Computed values

Within HISS, Fe₃Co₄Si₂ (P3̄m1) is found to have an electronic DOS in a window of about ±0.2 eV centered on the Fermi energy of 0.249 states/eV per atom, a spin polarisation near the Fermi level of -14.70 % and a largest local magnetic moment (spin contribution) of 3.279 μB.
Within DFT (PBEsol), barium tetragermanate (P321) (under biaxial strain of -0.8% in the (112̄0) plane) is found to have an energy relative to the unstrained structure of 0.846 meV per atom and an average in-plane stress (tensile positive) of -1.271 GPa.
tungsten(IV) sulfide (P6̄m2) (under biaxial strain of -0.75% in the (0001) plane) was studied in r2SCAN+D3(BJ), where its reciprocal of the direction-averaged inverse hole effective mass equals 0.739 m_0, its energy relative to the unstrained structure equals 2.087 meV per atom and its average in-plane stress (tensile positive) equals -2.344 GPa. Experimentally, WS2 (single layer, P63/mmc) has a hole mass of 0.4 m_e (monolayer, film, 110 K, ARPES).
Within r2SCAN meta-GGA, Mg₂Ga (P6̄2c) (8 GPa) is found to have a V/N of 18 Å^3/atom. In the lab, Mg2Ga (P-62c) at ambient pressure shows a volume of 20.15 Å³/atom (diffraction).
FeCoNi₂B₄ (Pm) (ε_[100] = -3%, uniaxial) was studied in DFT (PBEsol), where its V/N equals 8 Å^3/atom.
Within r2SCAN meta-GGA, mawsonite (Cu₆Fe₂SnS₈) (remark: not the ground state) is found to have a total magnetic moment per atom of 0.4 μ_B/atom.
Within PET-OMat-S+D3(BJ) (machine-learned potential), AgAuS (C2/c) is found to have an isotropic shear modulus μ (Hill approximation) of 10.41 GPa, an E_Hill of 28.47 GPa, a highest zone-center phonon frequency of the computed cell of 323.7 1/cm, a νH of 0.367, an isotropic aggregate VP of 2.414 km/s and a S-wave velocity of the polycrystalline material of 1.105 km/s.
Ca₂MnRh₃ (R3̄m) was studied in DFT (PBEsol), where its formation enthalpy equals -0.3 eV/atom.
Within HSEsol, C₂₈H₁₂F₄N₄O₂S₂ (P1̄) (4 GPa) (remark: doubtful) is found to have an average electron effective mass of 1.28 m_0.
BaSnHf2O6 (Pmm2) was studied in DFT-LDA (remark: doubtful: it includes the strain energy of another functional's geometry), where its formation enthalpy equals -3.2 eV/atom.
Within PET-OMat-S (machine-learned potential), Nb₂TaMoSe₈ (Pmm2) (remark: doubtful: it includes the strain energy of another functional's geometry) is found to have a formation enthalpy of -0.8 eV/atom.
Nb₂Mo₃Ru₃ (Cmmm) was studied in PET-OMat-S (machine-learned potential), where its isotropic shear modulus μ (Hill approximation) equals 61.19 GPa, its E_Hill equals 169.0 GPa, its νH equals 0.381, its isotropic aggregate VP equals 5.577 km/s, its S-wave velocity of the polycrystalline material equals 2.442 km/s and its Debye temperature (elastic) equals 327.7 K.
Within r2SCAN meta-GGA, H-type lanthanum pyrosilicate (ε_[010] = -0.8%, uniaxial) is found to have a longest O–neighbour distance in the first coordination sphere of 1.668 Å and an average lateral strain of 0.117 %.
Within DFT (PBEsol), TlCu2InCl6 (R-3) (-2.25% uniaxial strain along [11-20], other dimensions held) is found to have an energy relative to the unstrained structure of 2.027 meV per atom and an axial stress under uniaxial loading (tensile positive) of -0.913 GPa.
Within vdW-DF2, Cu₂AuGaSe₄ (I4̄2m) (under biaxial strain of -2% in the (100) plane) (remark: doubtful: the average over energy may be far from the value at the Fermi level itself, and can even change the other way) is found to have an electronic DOS in a window of about ±0.2 eV centered on the Fermi energy of 0.595 states/eV per atom.
TiO (P-62m) was studied in r2SCAN meta-GGA, where its incompressibility equals 233 GPa.
Ti₂IrGa₃ (R3̄m) (keeping the Hf₂IrGa₃ lattice) was studied in HSEsol, where its computed bandgap energy equals 0.0 eV.
Within LDA (VWN), YTaPb (P4/nmm) (on the lattice of YTaGe) is found to have a computed bandgap energy of 0.0 eV.
Sn3Se2Te (P2/m) was studied in PET-OMAD-S (machine-learned potential) (remark: without LO-TO splitting), where its highest-frequency Γ mode without LO–TO splitting equals 147 1/cm.
trigonal barium silicide (P3̄m1) (ε_[112̄0] = -0.8%, uniaxial) was studied in AM05, where its electronic DOS in a window of about ±0.2 eV centered on the Fermi energy equals 0.333 states/eV per atom and its mean Fermi speed equals 5.727 10⁵ m/s.
Within DFT (PBEsol), UFeGa5 (P4/mmm) is found to have a ρ of 9.155 g/cm^3, a ⟨dNN⟩ of 2.587 Å, a lattice parameter a of 4.200 Å, a unit cell dimension c of 6.607 Å and an average distance from the Fe site to its 8 nearest neighbors of 2.451 Å. As measured, UFeGa5 (P4/mmm) has a = 4.261, c = 6.734 Å (HoGa5Co type).
Within DFT (PBEsol), CsLaTa₂O₆ (Fm3̄m) is found to have a V/N of 13 Å^3/atom.
RbAsF4 (C2) was studied in DFT (PBEsol), where its wavenumber of the lowest-lying optical phonon at the Brillouin zone centre (negative if imaginary) equals 62.07 1/cm.
Hf₄SnS₃Se₇ (P3m1) (ε_[11̄00] = +1.6%, uniaxial) was studied in HSE06+D3, where its V/N equals 25 Å^3/atom.
Within PBEsol+DMFT, Fe₃Zn (Fm3̄m) is found to have a long-time d-shell moment in the paramagnet (maximum over sites) of 2.141 μB and a largest instantaneous d-shell magnetic moment of 2.486 μB.
SiGe (P4₃22) was studied in Tersoff (force field), where its V/N equals 21 Å^3/atom.
Within r2SCAN meta-GGA, MgInCoCl₆ (P312) is found to have a reciprocal of the direction-averaged inverse hole effective mass of 0.443 m_0.
Fe4CoPd2Ni (I4/mmm) (+2.4% biaxial strain in the (001) plane) was studied in DFT (PBEsol), where its lattice parameter a equals 5.273 Å, its unit cell dimension c equals 7.057 Å, its ρ equals 9.376 g/cm^3, its ⟨dNN⟩ equals 2.567 Å, its shortest Pd nearest-neighbour distance equals 2.567 Å and its longest Pd–neighbour distance in the first coordination sphere equals 2.636 Å.
CaNiF₆ (R3̄) (under biaxial strain of +2.4% in the (112̄0) plane) was studied in PBEsol+U, where its V/N equals 13 Å^3/atom.
Within rVV10, C₆H₂₁AlN₃P (Cc) is found to have a V/N of 9 Å^3/atom.
Within LDA (VWN), AlBN2 (P3m1) is found to have a computed bandgap energy of 4.2 eV.
Ti3WRu3Co (P4mm) was studied in DFT (PBEsol), where its V/N equals 14 Å^3/atom.